## WScCa2O6 (P2_1/c, #14)
r2SCAN+U and HSE06 results
electronic permittivity: 4.63
ionic permittivity: 20.4
refractive index: 2.15
birefringence: 0.065
reflectance below the gap: 0.134
electronic polarisability: 15.8 Å³ per formula unit

## beta-HgCu2I4 (I-42m, #121)
HSE06 results
electronic permittivity: 5.47
refractive index: 2.34
birefringence: 0.021
reflectance below the gap: 0.161
electronic polarisability: 32.1 Å³ per formula unit
expt.: HgCu2I4 (I-42m): refractive index = 2.168 (film, at 1064 nm)

## YbRbI3 (Pnma, #62)
r2SCAN and r2SCAN+rVV10 results
electronic permittivity: 3.84
ionic permittivity: 2.79
refractive index: 1.96
birefringence: 0.112
reflectance below the gap: 0.105
electronic polarisability: 23.4 Å³ per formula unit

## β-BaZrP2O8
r2SCAN results
remark: has imaginary modes
electronic permittivity: 2.92
refractive index: 1.71
birefringence: 0.004
reflectance below the gap: 0.069
electronic polarisability: 17.0 Å³ per formula unit
highest polar longitudinal frequency: 1209 cm-1

## La3BiO4Se3 (Amm2)
HSE06 results
electronic permittivity: 7.17
refractive index: 2.68
birefringence: 0.858
reflectance below the gap: 0.208
electronic polarisability: 36.8 Å³ per formula unit

## Y2Si4CN6 (P2_1/c, #14)
r2SCAN results
electronic permittivity: 5.23
ionic permittivity: 11.2
refractive index: 2.29
birefringence: 0.040
reflectance below the gap: 0.153
electronic polarisability: 21.2 Å³ per formula unit

## gamma-In2Se3
HSE06 results
electronic permittivity: 6.54
refractive index: 2.56
birefringence: 0.021
reflectance below the gap: 0.192
electronic polarisability: 22.4 Å³ per formula unit
expt.: In2Se3 (phase not stated): electronic permittivity = 9.53

## CrAlCu2O4 (P-3m1, #164)
r2SCAN+U and HSE06 results
electronic permittivity: 5.10
ionic permittivity: 3.38
refractive index: 2.26
birefringence: 0.275
reflectance below the gap: 0.149
electronic polarisability: 11.4 Å³ per formula unit

## Sr3Cu3(PO4)4 (C2/c)
HSE06 results
electronic permittivity: 2.82
refractive index: 1.68
birefringence: 0.056
reflectance below the gap: 0.064
electronic polarisability: 30.9 Å³ per formula unit

## CaLaO(BO3) (Pnma)
HSE06 results
electronic permittivity: 3.04
refractive index: 1.74
birefringence: 0.026
reflectance below the gap: 0.073
electronic polarisability: 9.73 Å³ per formula unit

## uklonskovite (NaMg(SO4)F·2H2O)
r2SCAN results
electronic permittivity: 2.23
ionic permittivity: 3.69
refractive index: 1.49
birefringence: 0.021
reflectance below the gap: 0.039
electronic polarisability: 9.38 Å³ per formula unit
expt.: refractive index = 1.476 (uklonskovite, at 589 nm, least principal value)

## Al2SrO4 (C2, #5)
r2SCAN results
electronic permittivity: 2.75
ionic permittivity: 7.97
refractive index: 1.66
birefringence: 0.021
reflectance below the gap: 0.061
electronic polarisability: 8.49 Å³ per formula unit
expt.: Al2SrO4 (P21): refractive index = 1.663 (at 589 nm, greatest principal value)

## gamma-Ge3N4 (Fd-3m)
r2SCAN results
electronic permittivity: 6.31
ionic permittivity: 8.47
refractive index: 2.51
birefringence: 0.000
reflectance below the gap: 0.185
electronic polarisability: 10.6 Å³ per formula unit
expt.: refractive index = 2.4 (Brillouin scattering combined with laser ultrasonics)

## Nb4Li2O11 (C2/c, #15)
HSE06 results
electronic permittivity: 4.98
refractive index: 2.23
birefringence: 0.089
reflectance below the gap: 0.145
electronic polarisability: 27.9 Å³ per formula unit

## TiFe2O5 (Cmcm, #63)
HSE06 results
electronic permittivity: 5.16
refractive index: 2.27
birefringence: 0.044
reflectance below the gap: 0.151
electronic polarisability: 12.7 Å³ per formula unit
expt.: refractive index = 2.39 (pseudobrookite, at 589 nm)

## ZrIn2BaF8 (P2/m, #10)
r2SCAN results
remark: has imaginary modes
electronic permittivity: 2.98
refractive index: 1.73
birefringence: 0.085
reflectance below the gap: 0.071
electronic polarisability: 21.4 Å³ per formula unit
highest polar longitudinal frequency: 557 cm-1

## Mg31ZnO32 (Pm-3m)
HSE06 results
electronic permittivity: 3.01
refractive index: 1.74
birefringence: 0.000
reflectance below the gap: 0.072
electronic polarisability: 57.1 Å³ per formula unit

## Sr3Sc4O9 (R3)
HSE06 results
electronic permittivity: 3.73
refractive index: 1.93
birefringence: 0.038
reflectance below the gap: 0.101
electronic polarisability: 24.9 Å³ per formula unit

## CaSr3Ba2Te6 (C2/m, #12)
HSE06 results
electronic permittivity: 5.41
refractive index: 2.33
birefringence: 0.003
reflectance below the gap: 0.159
electronic polarisability: 65.3 Å³ per formula unit

## Ho3GaO6 (Cmc21)
r2SCAN results
electronic permittivity: 3.86
ionic permittivity: 9.37
refractive index: 1.97
birefringence: 0.039
reflectance below the gap: 0.106
electronic polarisability: 15.1 Å³ per formula unit

## W2ZrO8 (Pmn2_1, #31)
r2SCAN results
electronic permittivity: 3.31
ionic permittivity: 6.86
refractive index: 1.82
birefringence: 0.040
reflectance below the gap: 0.084
electronic polarisability: 20.7 Å³ per formula unit

## YK3Si2O7 (P6_3/mmc, #194)
HSE06 results
electronic permittivity: 2.54
refractive index: 1.59
birefringence: 0.011
reflectance below the gap: 0.052
electronic polarisability: 16.5 Å³ per formula unit

## RhO2F4 (P-1, #2)
HSE06 results
electronic permittivity: 5.15
refractive index: 2.27
birefringence: 1.710
reflectance below the gap: 0.151
electronic polarisability: 13.5 Å³ per formula unit

## BiAs3S6 (P2_1/m, #11)
r2SCAN and r2SCAN+rVV10 results
remark: has imaginary modes
electronic permittivity: 12.1
refractive index: 3.48
birefringence: 1.099
reflectance below the gap: 0.306
electronic polarisability: 42.7 Å³ per formula unit
highest polar longitudinal frequency: 378 cm-1